First-principles data

crystal; symmetry; system; theory; calculated lowest direct band-gap energy E_dir [eV]; experiment
Ba2CaWO6; Fm-3m; -; QSGW; 5.480; Ba2CaWO6 (I4/m): band gap = 3.6 eV (powder, diffuse reflectance)
wurtzite AlAs; P63mc; +1.2% uniaxial strain along [0001]; HSE; 2.635; unstrained AlAs (F-43m): smallest direct gap = 3.13 eV
Ra₂AsI; R3̄m, rhombohedral; -2% uniaxial strain parallel to [112̄0]; DD-r²SCANH; 2.376; -
SiTe2; I-42d; +0.8% uniaxial strain along [001]; r²SCANh; 2.273; -
Mg2GeO4; I-42m; -; evGW0@r²SCAN; 7.037; Mg2GeO4 (spinel, Fd-3m): optical gap = 5.1 eV (film, spectroscopic ellipsometry)
BiMgTlBr₆; P312, trigonal; -; LAK; 3.619; -
TlKTeSe₄; Cm, monoclinic; -; r²SCAN+SOC; 1.082; -
IrNaCs₂F₆; Fm3̄m, cubic; -; HSE; 4.429; -
AlSc₃N₄; Cmmm, orthorhombic; -; HSE; 1.329; -
ZrHf₂Te₃H₆; Cm, monoclinic; -; HISS+SOC; 1.493; -
tetragonal TiPbO₃; -; (110) in-plane biaxial strain of -1%; GW (G0W0 from HSE06); 4.160; -
AsSCl; P6₃mc, hexagonal; -; GAM; 1.723; -
B₄P₃N; Imm2, orthorhombic; (010) in-plane biaxial strain of +1%; GW (G0W0 from HSE06); 1.491; -
ScYO4; Cm; -; r²SCAN0; 6.761; -
MoSrSe₄; I4₁/a, tetragonal; -; GW (G0W0 from HSE06); 1.487; -
K₃ClBr₂; P3̄m1, trigonal; -; HSE; 5.638; -